(110) Ni3ZnAl2 surface (P4/mmm, no. 123), 4.1 Å film
functional: r²SCAN
electronic DOS in a window of about ±0.2 eV centered on the Fermi energy: 0.620 states/eV per atom

wurtzite-stannite MgCu2SiS4, Ir(Mg) defect, 1 in 4
functional: DD-r²SCANH
theoretical largest gap near E_F: 1.399 eV
theoretical energy gap between occupied and unoccupied states: 1.399 eV
total spin magnetic moment of the cell: 1 μB
highest spin magnetic moment among all atomic sites: 0.581 μB
experimental value: undoped MgCu2SiS4 (Pmn21): band gap = 3.2 eV (powder, UV/Vis/NIR diffuse reflectance)